DFT results

| Formula | Symmetry | System | experimental value | Method | Remark | Result |
|---|---|---|---|---|---|---|
| YGaSiGe | P4/mmm | 1 + 1 superlattice | - | r2SCAN+rVV10 | - | electronic DOS in a window of about ±0.4 eV centered on the Fermi energy 0.372 states/eV per atom |
| GaAlTa2Nb2 | P-3m1, #164 | superlattice with 2/2 periodicity | - | SevenNet-0 (machine-learned potential) | - | volume per atom 17.3 Å^3/atom |
| NiCoSi | Pnma, #62 | - | a = 4.964 Å (powder, Guinier X-ray diffraction, on the paper's own axes) | DFT-PBEsol | - | cell length a 4.916 Å; b-axis length 3.650 Å; c-axis length 6.985 Å; ρ_calc 7.723 g cm⁻³; average nearest-neighbor distance 2.284 Å; mean interatomic distance between silicon and its 10 nearest neighbouring atoms 2.386 Å |
| Ga2NiCo | P4/mmm, #123 | superlattice with 4/4 periodicity | - | WC | - | theoretical band gap E_g 0.00 eV |
| Ir2Ti2SiGe | Pmn21, #31 | - | - | DFT-HSE06 | - | theoretical band gap E_g 0.00 eV |
| Sr3Pb3N2Bi2 | P-3m1 | 2 + 2 superlattice | - | DFT (LDA) | - | ΔE_f -0.59 eV atom⁻¹ |
| SnAg2AsP | P2/m, #10 | superlattice with 1/1 periodicity | - | DFT-HSE06 | doubtful: it includes the strain energy of another functional's geometry | ΔE_f 0.15 eV atom⁻¹ |
| VCoSi2 | P4/nmm | - | - | GAM | - | volume per atom 11.3 Å^3/atom |
| Cd2Mg4S2Te3Se | Cm | - | - | DFT-r2SCAN | - | theoretical band gap E_g 1.57 eV |
| MgCdHg2Se4 | Pmm2 | - | - | vdW-DF-C09 | doubtful: the gap is so narrow that the bands may be inverted | electron band mass 0.03 m0 |
| Pb2SeS | R-3m, #166 | superlattice with 1/1 periodicity | PbS0.5Se0.5 (alloy, Fm-3m): band gap = 0.33 eV (300 K) | evGW@r2SCAN | - | theoretical band gap E_g 0.87 eV |
| chalcopyrite MgGeSb2 | - | - | - | DFT-HSE06 | - | electron band mass 0.07 m0 |
| CrSCl | - | freestanding sheet, parallel-stacked bilayer, Cl on top of Cl | - | DFT-HSE06 | doubtful | EA 5.50 eV |
| GeS2 | P42/nmc, #137 | - | - | HSEsol | - | median optical excitation energy 7.026 eV |
| AuPd3NiFe | Pmmm, #47 | superlattice with 1/1 periodicity | - | DFT-r2SCAN | - | electronic DOS in a window of about ±0.4 eV centered on the Fermi energy 0.705 states/eV per atom; spin polarization ratio near the Fermi energy -53.87 %; largest single-site spin moment (m_max) 3.424 Bohr magnetons |
| HfScNb2 | Cmm2 | - | - | DFT-HSE06 | - | volume per atom 20.7 Å^3/atom |